HgO₆Pb₂Te (Fm3̄m) by PBEsol => atomic volume 14.4 Å³/atom
Rb2AgSbCl6 (Fm-3m) by optB88-vdW => hole effective mass mh* harmonically averaged over directions 0.394 m_e
Ti4HfCN4 (R3m) by PET-OMAD-S (machine-learned potential) => atomic volume 9.9 Å³/atom
Sn3SiC2 (P3m1), -1.2% biaxial strain in the (0001) plane by rVV10 => DOS within ~0.2 eV of EF 0.269 states/eV per atom, strain energy Es 3.651 meV/atom, direction-averaged in-plane stress σip (positive for tension) -2.600 GPa
Mn₄O₉V₂ (P3̄c1) by PBE+U => magnetization M 0.00 μ_B/atom
TaWTe4, sheet by PBEsol => unit-cell parameter a 3.534 Å, cell length b 6.129 Å, average distance from each atom to its closest neighbor 2.727 Å, z_max − z_min of the atomic positions 3.821 Å
ordered SnZr₀.₅Ti₀.₅O₃ (R3m) by MACE-MPA-0 (machine-learned potential) => modulus of rigidity (Hill average) 20.06 GPa, polycrystalline Young's modulus (Hill) 56.32 GPa, relative total energy (Amm2 phase taken as zero) -5.74 meV/atom, Poisson's ratio (Hill) 0.404, vL (polycrystal) 4.763 km s⁻¹, polycrystalline transverse sound velocity 1.916 km s⁻¹
AsGa₂InN₂ (P3m1) by PW91 => calculated electronic band gap 0.00 eV
Ga2Al2SnO8 (C2/m), +3% uniaxial strain along [001], other dimensions held by revPBE => hole effective mass mh* harmonically averaged over directions 2.807 m_e, strain energy Es 8.558 meV/atom, σ_uniaxial (tensile > 0) 7.705 GPa
ordered MnSe₀.₅Te₀.₅ (P6̄m2) by PBEsol => formation enthalpy -0.19 eV per atom
MoOS (F4̄3m), +3.6% shear strain between [001] and [110] by PBE => magnetization M 0.67 μ_B/atom
Ga₂La (P6/mmm) by revPBE+D3(BJ) => atomic volume 23.1 Å³/atom [observed: volume 23.71 Å³/atom (diffraction)]